A sheet of InI3 was studied in PET-OMAD-S (machine-learned potential), where its lowest optical phonon at the zone centre (negative if imaginary) equals 35.16 cm⁻¹.
As6 Ga1 In5 (P$\bar{4}$m2, No. 115) (at 1 gigapascals) was studied in MACE-MPA-0 (machine-learned potential), where its lowest optical phonon at the zone centre (negative if imaginary) equals 39.17 cm⁻¹.
Ba2 In1 O6 P1 (P4/mmm, No. 123) was studied in PET-OMAD-S (machine-learned potential), where its lowest optical phonon at the zone centre (negative if imaginary) equals -616.6 cm⁻¹.
Ca1 O3 Ti1 (R3m, No. 160) was studied in rigid-ion Morse (force field) (remark: doubtful), where its lowest optical phonon at the zone centre (negative if imaginary) equals 129.5 cm⁻¹.
Within DFT-PBE, ordered HfSn$_{0.5}$Si$_{0.5}$O$_4$ (I$\bar{4}$m2, No. 119) is found to have a lowest optical phonon at the zone centre (negative if imaginary) of 29.99 cm⁻¹, a mean electronic relative permittivity of 4.308, a long-wavelength refractive index (mean over directions) of 2.076 and a birefringence (extraordinary less ordinary index) of 0.132.
La1 O3 Sc1 (P3m1, No. 156) was studied in PW91, where its lowest optical phonon at the zone centre (negative if imaginary) equals 125.2 cm⁻¹, its mean electronic relative permittivity equals 4.954, its long-wavelength refractive index (mean over directions) equals 2.226 and its birefringence (extraordinary less ordinary index) equals -0.052. In experiments on La1 O3 Sc1 (Pnma), the refractive index is 2.15 (film, ellipsometry at 400 nm).
C1 Ge7 (P3m1, No. 156) was studied in MACE-MPA-0 (machine-learned potential), where its lowest optical phonon at the zone centre (negative if imaginary) equals 50.95 cm⁻¹.
Bi1 In3 (Fm$\bar{3}$m, No. 225) was studied in DFT-PBE, where its lowest optical phonon at the zone centre (negative if imaginary) equals 52.86 cm⁻¹.
TiNiGe half-Heusler was studied in SevenNet-0+D3(BJ) (machine-learned potential), where its lowest optical phonon at the zone centre (negative if imaginary) equals 199.8 cm⁻¹.
Within MACE-MPA-0 (machine-learned potential), MgZn2Se3 (P3m1) is found to have a lowest optical phonon at the zone centre (negative if imaginary) of 29.34 cm⁻¹.
Within DFT (LDA), C2 Pb1 Si1 (P$\bar{4}$m2, No. 115) is found to have a lowest optical phonon at the zone centre (negative if imaginary) of 194.7 cm⁻¹.
Within SevenNet-l3i5 (machine-learned potential), La2 O7 Si2 (Cmc2$_1$, No. 36) is found to have a lowest optical phonon at the zone centre (negative if imaginary) of -130.9 cm⁻¹.